Computed values

With HSE06 hybrid DFT, we obtain for TiSTe in I2$_1$2$_1$2$_1$ a calculated band gap of 1.0 eV.
Calculations on La$_2$YScO$_6$ in P2$_1$/c (+1.6% biaxial strain in the (001) plane, other dimensions held) with HSE06 hybrid DFT yield a calculated band gap of 6.1 eV.
Calculations on LiYRhSb in F-43m with HISS yield a calculated band gap of 1.0 eV.
With HSE06 hybrid DFT, we obtain for Pd$_6$Au$_5$Ag in P2/m a calculated band gap of 0.0 eV.
With r2SCAN meta-GGA, we obtain for Mg$_2$BeCd$_3$Te$_6$ in P3m1 a calculated band gap of 1.6 eV.
Calculations on Fe$_3$Al$_2$Si in P$\bar{3}$m1 with WC yield a calculated band gap of 0.0 eV.
Calculations on Ni$_8$Al$_2$P in Immm (+1.2% uniaxial strain along [100]) with PBEsol+DMFT yield a calculated band gap of 0.0 eV.
With WC, we obtain for PbCdSeTe in P3m1 a calculated band gap of 0.7 eV.
With PBEsol+DMFT, we obtain for V$_2$FePd$_5$ in P$\bar{4}$m2 (on the lattice of V2FeCu5) a calculated band gap of 0.0 eV.
With DFT-LDA, we obtain for C$_{10}$H$_{10}$Cl$_2$HgN$_6$O$_2$ in P$\bar{1}$ (at 1.5 GPa) a calculated band gap of 2.0 eV.
Calculations on Sn4HgSeTe4 in I4mm with TM yield a calculated band gap of 0.0 eV.
Calculations on Mg$_4$RhPd$_2$Ag in R$\bar{3}$m with SCAN+rVV10 yield a calculated band gap of 0.0 eV.
With N12-SX, we obtain for YMnPtP$_2$ in I$\bar{4}$m2 a calculated band gap of 0.0 eV.
Calculations on NaBiS2 in R3m with HSE06 hybrid DFT yield a calculated band gap of 1.9 eV. Experimentally, NaBiS2 (alloy, Fm-3m) has a band gap of 1.4 eV (nanostructure, optical absorption).
Calculations on AuIn2Bi in R3m with HSE06 hybrid DFT yield a calculated band gap of 0.0 eV.
Calculations on ordered HgS$_{0.5}$Se$_{0.5}$ in I4$_1$/amd with HSE06 hybrid DFT yield a calculated band gap of 0.0 eV.